As measured, InSb (F-43m) has a volume of 34.12 Å³/atom (diffraction). With r²SCAN+rVV10, we obtain for zinc blende InSb (F-43m) a V/N of 34.7 Å3/atom.

In the lab, Nb3Se5Cl7 (P21/m) shows a volume of 24.81 Å³/atom (diffraction). Calculations on Nb3Se5Cl7 (P21/m) with BEEF-vdW yield a V/N of 28.6 Å3/atom.

Experimentally, Cs2In2(Te4O10)(TeO3)2 (P-1) has a volume of 17.95 Å³/atom (298 K, diffraction). With r²SCAN+D3, we obtain for Cs2In2(Te4O10)(TeO3)2 (P-1) a V/N of 17.9 Å3/atom.

Experimentally, Ni2TiGa (Fm-3m) has a volume of 12.71 Å³/atom (diffraction). Calculations on L21 Ni2TiGa with BEEF-vdW yield a V/N of 13.0 Å3/atom.

With revTPSS, we obtain for InCl3 (C2/m) a V/N of 34.4 Å3/atom.

Calculations on Heusler Pd2ZrSn with MACE-MPA-0 (a learned potential that was trained on PBE), at its own relaxed structure and not DFT's yield a V/N of 18.2 Å3/atom.

In the lab, SrSe (Fm-3m) shows a volume of 30.23 Å³/atom (diffraction). Calculations on rock-salt SrSe (Fm-3m) with r²SCAN+D3 yield a V/N of 30.3 Å3/atom.

Experiment gives GeTe (Fm-3m) a volume of 26.81 Å³/atom (diffraction). With r²SCAN+D4, we obtain for alpha-GeTe (R3m) a V/N of 28.0 Å3/atom.

Measurements on CaMg2Bi2 (P-3m1) find a volume of 29.57 Å³/atom (173 K, diffraction). Calculations on CaMg2Bi2 (P-3m1) with LAK yield a V/N of 31.2 Å3/atom.

Measurements on CsSmGeSe4 (P212121) find a volume of 31.04 Å³/atom (298 K, diffraction). Calculations on CsSmGeSe4 (P212121) with r2SCAN yield a V/N of 32.2 Å3/atom.

Experimentally, NaBr (Fm-3m) has a volume of 26.64 Å³/atom (diffraction). With PET-MAD (a learned potential that was trained on r²SCAN), at its own relaxed structure and not DFT's, we obtain for rock salt NaBr a V/N of 26.3 Å3/atom.

When CoGa3 (P42/mnm) is measured, the volume is 15.33 Å³/atom (diffraction). With BLYP, we obtain for CoGa3 (P42/mnm) a V/N of 17.0 Å3/atom.

As measured, Tm2S3 (Ia-3) has a volume of 24.35 Å³/atom (diffraction). Calculations on bixbyite-type Tm2S3 with vdW-DF3-opt2 yield a V/N of 24.0 Å3/atom.

With LDA, we obtain for D03-ordered Fe3Al a V/N of 10.6 Å3/atom.

When KInSe2 (C2/c) is measured, the volume is 31.17 Å³/atom (diffraction). Calculations on KInSe2 (C2/c) with PBE+D3 (remark: it relaxed far from the starting structure) yield a V/N of 31.1 Å3/atom.

In the lab, PdGe (Pnma) shows a volume of 15.75 Å³/atom (diffraction). With r²SCAN0, we obtain for MnP-type PdGe (Pnma) a V/N of 15.7 Å3/atom.

Experiment gives Co2B (I4/mcm) a volume of 8.85 Å³/atom (diffraction). With LAK, we obtain for Co2B (I4/mcm) a V/N of 9.0 Å3/atom.

Calculations on BiTeI (P3m1) with LDA yield a V/N of 35.7 Å3/atom.

Experimentally, TiAg (P4/mmm) has a volume of 17.17 Å³/atom (diffraction). Calculations on B11 TiAg (P4/nmm) with PET-OMATPES (a learned potential that was trained on r²SCAN), at its own relaxed structure and not DFT's yield a V/N of 17.1 Å3/atom.

In experiments on K2AgIn3Se6 (C2/c), the volume is 29.69 Å³/atom (293 K, diffraction). Calculations on K2AgIn3Se6 (C2/c) with r²SCAN+D3 yield a V/N of 29.9 Å3/atom.

Calculations on DyCuGe (P63mc) with PBE+D3 yield a V/N of 18.2 Å3/atom.

Measurements on La4Ni3O10 (Cmce) find a volume of 12.16 Å³/atom (diffraction). With r²SCANh, we obtain for orthorhombic La4Ni3O10 (Cmce) a V/N of 12.1 Å3/atom.

Experimentally, VCo3 (P6/mmm) has a volume of 11.21 Å³/atom (diffraction). With AM05, we obtain for VCo3 (P63/mmc) a V/N of 10.4 Å3/atom.

Experimentally, KBr (Fm-3m) has a volume of 35.94 Å³/atom (diffraction). Calculations on rock salt KBr (Fm-3m) with r²SCAN0 yield a V/N of 35.9 Å3/atom.

As measured, Tl2O (R-3m) has a volume of 22.51 Å³/atom (diffraction). Calculations on Tl2O (R-3m) with vdW-DF-cx yield a V/N of 22.5 Å3/atom.

Calculations on CdCl2-type NiI2 with HSE06 yield a V/N of 33.8 Å3/atom.

Calculations on skutterudite PrRu4P12 with vdW-DF2 yield a V/N of 17.1 Å3/atom.

As measured, Rh2VSn (I4/mmm) has a volume of 15.04 Å³/atom (diffraction). With RPBE, we obtain for Rh2VSn (I4/mmm) a V/N of 15.8 Å3/atom.

Measurements on In4Te3 (Pnnm) find a volume of 31.62 Å³/atom (diffraction). Calculations on In4Te3 (Pnnm) with optB88-vdW yield a V/N of 33.4 Å3/atom.

Experimentally, Bi2Fe4O9 (Pbam) has a volume of 13.34 Å³/atom (diffraction). With r2SCAN, we obtain for mullite-type Bi2Fe4O9 a V/N of 13.6 Å3/atom.

Calculations on CsCl-type CsBr (Pm-3m) with r²SCAN-L yield a V/N of 39.8 Å3/atom.

Experimentally, CsYCdSe3 (Cmcm) has a volume of 30.91 Å³/atom (153 K, diffraction). Calculations on CsYCdSe3 (Cmcm) with r²SCAN+rVV10 yield a V/N of 31.1 Å3/atom.